DFT results

hexagonal CoRh<sub>3</sub> (space group #194) by r2SCAN meta-GGA → shear modulus 117 GPa, Young's modulus 305 GPa
orthorhombic CdSnSe<sub>2</sub> (space group #62) by r2SCAN meta-GGA → shear modulus 16 GPa, Young's modulus 40 GPa
monoclinic CsSc<sub>10</sub>Te<sub>12</sub> (space group #11) by r2SCAN meta-GGA → shear modulus 17 GPa, Young's modulus 44 GPa
cubic HgRh<sub>2</sub>Se<sub>4</sub> (space group #227) by r2SCAN+rVV10 → shear modulus 29 GPa, Young's modulus 79 GPa
hexagonal Ta<sub>2</sub>ReAl<sub>3</sub> (space group #194) by r2SCAN meta-GGA → shear modulus 111 GPa, Young's modulus 282 GPa
tetragonal Fe<sub>4</sub>BAs<sub>2</sub> (space group #140) by r2SCAN meta-GGA → shear modulus 65 GPa, Young's modulus 165 GPa
tetragonal BeGeN<sub>2</sub> (space group #115) by r2SCAN meta-GGA → shear modulus 159 GPa, Young's modulus 382 GPa
Cu3Sc2AlO6 (space group R-3c) by r2SCAN meta-GGA → shear modulus 59 GPa, Young's modulus 157 GPa
tetragonal Ba<sub>2</sub>ScInSnO<sub>3</sub> (space group #129) by r2SCAN meta-GGA → shear modulus 35 GPa, Young's modulus 89 GPa
tetragonal Fe<sub>7</sub>Rh<sub>2</sub>Ga (space group #123) by DFT (PBEsol) → shear modulus 90 GPa, Young's modulus 234 GPa
orthorhombic Fe<sub>3</sub>GaB<sub>4</sub> (space group #47) by r2SCAN meta-GGA → shear modulus 109 GPa, Young's modulus 279 GPa
hexagonal Fe<sub>3</sub>Si (space group #194) by r2SCAN meta-GGA → shear modulus 60 GPa, Young's modulus 160 GPa [experiment: Fe3Si (Fm-3m): shear modulus 88 GPa (experimental value quoted from Rausch and Kayser), Young's modulus 200 GPa (polycrystal, 293 K, flexural resonance)]
rhombohedral BN (space group #160) by r2SCAN meta-GGA → shear modulus 404 GPa [experiment: BN (zincblende, F-43m): shear modulus 410 GPa (ceramic, resonance ultrasound spectroscopy with micromechanics correction)]
orthorhombic Ni<sub>3</sub>In<sub>2</sub>Si<sub>3</sub>O<sub>12</sub> (space group #62) by r2SCAN meta-GGA → shear modulus 63 GPa, Young's modulus 162 GPa
BaNi3O7 (space group R-3) by r2SCAN+U → shear modulus 42 GPa, Young's modulus 110 GPa
hexagonal Ti<sub>2</sub>TaPbC<sub>2</sub> (space group #194) by r2SCAN meta-GGA → shear modulus 97 GPa, Young's modulus 243 GPa
triclinic NaTi<sub>7</sub>V<sub>7</sub>O<sub>24</sub>(SO<sub>4</sub>) (space group #1) by r2SCAN+U → shear modulus 48 GPa, Young's modulus 125 GPa
B2 LuIr (space group Pm-3m) by r2SCAN meta-GGA → shear modulus 43 GPa, Young's modulus 119 GPa
rhombohedral Ta<sub>2</sub>Al<sub>4</sub>C<sub>5</sub> (space group #166) by r2SCAN meta-GGA → shear modulus 153 GPa, Young's modulus 374 GPa
orthorhombic Ba<sub>2</sub>InBi<sub>2</sub>F (space group #19) by r2SCAN+rVV10 → shear modulus 16 GPa, Young's modulus 42 GPa
D0c Pt<sub>3</sub>Al by r2SCAN meta-GGA → shear modulus 75 GPa, Young's modulus 205 GPa
trigonal Cu<sub>2</sub>MgI<sub>4</sub> (space group #164) by r2SCAN+rVV10 → shear modulus 11 GPa, Young's modulus 29 GPa
monoclinic Mg<sub>2</sub>TlSn<sub>2</sub>As<sub>5</sub> (space group #5) by r2SCAN meta-GGA → shear modulus 24 GPa, Young's modulus 61 GPa
AlMo3Si2ON8H3 (space group Cm) by r2SCAN+rVV10 → shear modulus 67 GPa, Young's modulus 174 GPa